Calculated properties

| Formula | Space group | System | Theory | Result | observed |
|---|---|---|---|---|---|
| ordered Se4I0.5Br0.5 | P1 | - | r2SCAN+rVV10 | calculated energy band gap 1.10 eV | - |
| T2-phase Ta5GeB2 | - | - | r2SCAN meta-GGA | mean atomic volume 14.2 Å³ per atom | - |
| Cs2CuInCl6 | I4/mmm | - | r2SCAN+rVV10 | crystal density 4.14 g/cc; decomposition energy (negative if stable) 16 meV per atom; atomisation energy per atom 3.34 eV per atom | - |
| ordered VSe0.25S0.75 | Cmcm | - | r2SCAN meta-GGA | total magnetic moment per atom 0.00 μ_B/atom | - |
| Li2InGaS4 | Pc | - | r2SCAN meta-GGA | mean atomic volume 21.5 Å³ per atom | - |
| CsClO4 | P4_2/nmc | - | r2SCAN meta-GGA | crystal density 3.20 g/cc; decomposition energy (negative if stable) 20 meV per atom; atomisation energy per atom 2.97 eV per atom | CsClO4 (Pnma): density = 3.33 g/cm³ (277 K) |
| Ba2ZnWO6 | Fm-3m | - | DFT (PBE) | formation energy -2.44 eV per atom | - |
| CaBe2AsP | P2/m | - | r2SCAN meta-GGA | crystal density 3.24 g/cc; decomposition energy (negative if stable) 4 meV per atom; atomisation energy per atom 3.99 eV per atom | - |
| Mn3Ni3SbAs2 | Imm2 | - | r2SCAN meta-GGA | formation energy -0.39 eV per atom | - |
| RbH | Pm-3m | - | r2SCAN meta-GGA | calculated direct band gap 3.81 eV | RbH (Fm-3m): band gap = 4.91 eV (powder, optical transmission) |
| LiPd2F5 | I4_1/amd | - | r2SCAN meta-GGA | calculated energy band gap 1.54 eV | - |
| NaCuSe | P4/nmm | - | r2SCAN meta-GGA | mean atomic volume 18.7 Å³ per atom | volume = 19.11 Å³/atom (diffraction) |
| Ca2ReGeC | Pnma | - | DFT (PBE) | formation energy 0.03 eV per atom | - |
| Mn8Co3Ni3Cu2 | Pm-3m | - | r2SCAN meta-GGA | crystal density 7.67 g/cc; atomisation energy per atom 4.05 eV per atom; D(EF) 0.39 per eV per atom | - |
| ScPtAs | F-43m | spin polarization neglected | r2SCAN meta-GGA | formation energy -1.25 eV per atom | - |
| Sr2CrO3 | Immm | - | r2SCAN+U | crystal density 5.13 g/cc; decomposition energy (negative if stable) 10 meV per atom | - |
| HfNb2O7 | R-3m | - | DFT (PBE) | mean atomic volume 22.8 Å³ per atom | - |
| La2Ta2N5F | Cm | - | r2SCANh | formation energy -1.95 eV per atom | - |
| Li2ZnSiS4 | I-4 | - | HSE06 hybrid DFT | formation energy -1.14 eV per atom | - |
| CrB2 | P63/mmc | - | DFT (PBE) | formation energy -0.42 eV per atom | CrB2 (C32, hexagonal, P6/mmm): formation enthalpy = -0.448 eV/atom |
| KNaMg2F6 | Fm-3m | - | r2SCAN meta-GGA | mean atomic volume 12.2 Å³ per atom | - |
| CrF2 | P2_1/c | - | r2SCAN+U+rVV10 | formation energy -2.68 eV per atom | CrF2 (monoclinic, P21/c): formation enthalpy = -754 kJ/mol |
| LaPd2Ga | Pnma | - | r2SCAN meta-GGA | crystal density 8.81 g/cc; decomposition energy (negative if stable) -23 meV per atom; atomisation energy per atom 4.64 eV per atom; D(EF) 0.46 per eV per atom | - |
| TiVCo2 | P3m1 | - | DFT (PBEsol) | highest magnetic moment on any atom 0.78 μ_B; magnetisation μ0M 0.00 T; magnitude of the spin polarisation P at the Fermi energy 0.0 %; ferromagnetic stabilization energy relative to the lowest competing magnetic order -8 meV per magnetic atom | - |